{"formula": "IrAsTe", "sg": "Pmn2₁", "xc": "PET-OMat-S+D3(BJ) (machine-learned potential)", "cell volume per atom [Å³/atom]": 20.4}
{"formula": "HfTa₃Sb₄", "sg": "R3", "xc": "PET-OMat-S (machine-learned potential)", "cell volume per atom [Å³/atom]": 20.7}
{"formula": "Nb₅Ir₄Rh", "sg": "P4/mmm", "xc": "PBEsol", "cell volume per atom [Å³/atom]": 15.5}
{"formula": "NpPt", "sg": "Cmcm", "xc": "PET-OMat-S (machine-learned potential)", "cell volume per atom [Å³/atom]": 22.6}
{"formula": "GaBSi₄P₂", "sg": "I4̄", "xc": "mBEEF", "cell volume per atom [Å³/atom]": 17.3}
{"formula": "Rb4I7Cl", "sg": "Amm2", "xc": "r2SCAN", "cell volume per atom [Å³/atom]": 49.8}
{"formula": "CuNbO₃", "sg": "R3̄", "experiment": "CuNbO3 (C2/m): volume 13.54 Å³/atom (diffraction)", "xc": "HSE06", "cell volume per atom [Å³/atom]": 11.8}
{"formula": "SiGe2", "sg": "C2221", "xc": "PBEsol", "cell volume per atom [Å³/atom]": 19.6}
{"formula": "WRuNi₂", "sg": "I4/mmm", "xc": "MACE-MPA-0 (machine-learned potential)", "cell volume per atom [Å³/atom]": 12.7}
{"formula": "Ag₃Cu₂", "sg": "P3̄m1", "xc": "PET-MAD-S 1.6 (machine-learned potential)", "cell volume per atom [Å³/atom]": 16.5}
{"formula": "Ru₂RhCo₂Al₅", "sg": "Pm", "xc": "r2SCAN", "cell volume per atom [Å³/atom]": 12.5}
{"formula": "LiTiSi₂O₆ clinopyroxene", "sg": "C2/c", "xc": "r²SCAN+D3(BJ)", "cell volume per atom [Å³/atom]": 10.4}